Computed values

[r2SCAN meta-GGA] Co1 F4 Fe2 O2 (P42/mnm) (remark: the magnetic order is undecided): net magnetization = 0.00 μB per atom
[DFT (PBE)] H7 Mg1 V2 (R-3m): heat of formation = -0.08 eV per atom
[r2SCAN meta-GGA] Gd3 Hg2 Na3 O8 (C2/m): calculated energy gap = 2.99 eV
[HSE06 hybrid DFT] Hf1 O4 Sn1 (Pnc2): net magnetization = 0.00 μB per atom
[Boltzmann equation in PET-MAD (on a structure that the potential relaxed and DFT didn't)] Mg2PbP2 (P-3m1), temperature: 300: phonon mean-free-path at a normalised accumulated thermal conductivity of 0.5 at 300 K (Peierls–Boltzmann equation, ML interatomic potential) = 1.9 nm
[r²SCAN+rVV10] Cs2Cr3S4 (Cm): cell volume per atom = 26.4 Å³ per atom
[r2SCAN meta-GGA] Cd3 Li1 Rb1 S4 (Cm): cell volume per atom = 24.8 Å³ per atom
[r2SCAN meta-GGA] O6 Sn1 Ti2 (P21/c): bulk modulus = 174 GPa
[DFT (PBE)] FeVMoO7 (P-1): D_calc = 3.53 g/cm³, signed distance to the hull of all other phases (positive above) = -13 meV per atom, cohesive energy of the solid = 5.76 eV per atom
[DFT (PBE)] Cu1 Hf1 Rb1 Se3 (Cmcm): cell volume per atom = 25.9 Å³ per atom
[HSE06 hybrid DFT] F4 In1 Li1 (I41/a): calculated energy gap = 6.81 eV
[DD-r²SCANH with spin-orbit coupling] Ag1 F6 Lu1 Pb1 (P-6): DD-r2SCANH minimum direct gap minus fundamental gap = 0.14 eV
[r2SCAN meta-GGA] Ag1 K2 (P6/mmm): net magnetization = 0.00 μB per atom
[DFT (PBE)] Be1 Na1 P1 (P63/mmc): heat of formation = -0.48 eV per atom
[DFT (PBE)] Cl8 Mn3 Na2 (R-3m): cell volume per atom = 24.7 Å³ per atom; vs lab value: volume = 24.19 Å³/atom (diffraction)
[r²SCAN+rVV10] Br6 Ga2 I1 Li1 (P21): D_calc = 3.68 g/cm³, signed distance to the hull of all other phases (positive above) = 38 meV per atom, cohesive energy of the solid = 2.81 eV per atom
[r2SCAN meta-GGA] CaCuH3 (Pm-3m): D_calc = 3.82 g/cm³, signed distance to the hull of all other phases (positive above) = 42 meV per atom, cohesive energy of the solid = 2.96 eV per atom, Fermi-level density of states = 0.04 per eV per atom
[HSE06 hybrid DFT] Li2 O4 Ti1 Zn1 (Pm): calculated lowest direct bandgap = 4.81 eV, D_calc = 3.51 g/cm³, signed distance to the hull of all other phases (positive above) = 90 meV per atom
[optB86b-vdW] I1 Mg1 Rb2 Sb1 (P4/nmm): net magnetization = 0.00 μB per atom
[r²SCAN+U] La2 Ni1 O6 V1 (P-1): D_calc = 6.74 g/cm³, signed distance to the hull of all other phases (positive above) = 4 meV per atom
[r2SCAN meta-GGA] CuMn2O4H (C2/m): calculated lowest direct bandgap = 1.21 eV
[HSE06 hybrid DFT] Au2ICl3 (P3112): calculated energy gap = 1.93 eV
[r2SCAN meta-GGA] Al2 Ca1 O6 Si1 (Cc): net magnetization = 0.00 μB per atom
[DFT (PBE)] Te4 V3 (C2/m): net magnetization = 0.00 μB per atom